How well do first-principles methods describe TeCl4 (C2/c)?

Cohesive energy
- experiment: 2.11 eV per atom (heats of formation)
- calculated, diffusion Monte Carlo, on the r2SCAN+rVV10 structure: 2.16 eV/atom
- calculated, r2SCAN: 2.21 eV/atom
- calculated, r2SCAN+rVV10: 2.35 eV/atom

Formation energy
- experiment: -326.4 kJ/mol, or -0.6766 eV/atom (formation enthalpy, 298 K)
- experiment: -323 kJ/mol, or -0.6695 eV/atom (formation enthalpy, 298 K)
- experiment: -77.4 kcal/mol, or -0.671 eV/atom (formation enthalpy, 298 K)
- calculated, PBE+D3: -0.74 eV/atom
- calculated, MS2: -0.679 eV/atom
- calculated, r2SCAN: -0.737 eV/atom
- calculated, HSE06+D3: -0.712 eV/atom
- calculated, vdW-DF2: -0.779 eV/atom
- calculated, BEEF-vdW: -0.756 eV/atom
- calculated, r2SCAN+rVV10: -0.803 eV/atom
- calculated, HSEsol: -0.648 eV/atom
- calculated, PET-OMat (a learned potential that was trained on PBE), at its own relaxed structure and not DFT's: -0.615 eV/atom
- calculated, PET-OMATPES (a learned potential that was trained on r2SCAN), at its own relaxed structure and not DFT's: -0.736 eV/atom
- calculated, optB88-vdW: -0.804 eV/atom
- calculated, LDA: -0.796 eV/atom
- calculated, r2SCAN+rVV10, corrected for spin-orbit coupling: -0.793 eV/atom
- calculated, PBEsol: -0.677 eV/atom

Density
- experiment: 3 g/cm³ (298 K)
- experiment: 3.01 g/cm³ (single crystal)
- experiment: 2.95 g/cm³
- experiment: 2.959 g/cm³ (293 K, X-ray lattice constants)
- calculated, r2SCAN+rVV10: 3.07 g/cm³

Volume
- experiment: 30.23 Å³/atom (diffraction)
- calculated, revPBE+D3: 29.57 Å³/atom
- calculated, PET-OMat (a learned potential that was trained on PBE), at its own relaxed structure and not DFT's: 38.14 Å³/atom
- calculated, r2SCAN-L: 30.99 Å³/atom
- calculated, PET-MAD (a learned potential that was trained on r2SCAN), at its own relaxed structure and not DFT's: 31.53 Å³/atom
- calculated, r2SCAN: 31.96 Å³/atom
- calculated, optB86b-vdW: 29.34 Å³/atom
- calculated, HSEsol: 34.01 Å³/atom
- calculated, vdW-DF2: 31.69 Å³/atom
- calculated, MACE-MPA-0 (a learned potential that was trained on PBE), at its own relaxed structure and not DFT's: 36.61 Å³/atom
- calculated, PET-OMATPES (a learned potential that was trained on r2SCAN), at its own relaxed structure and not DFT's: 31.66 Å³/atom
- calculated, LDA: 26.85 Å³/atom
- calculated, vdW-DF3-opt2: 28.81 Å³/atom
- calculated, PBEsol: 33.25 Å³/atom
- calculated, vdW-DF-cx: 30.93 Å³/atom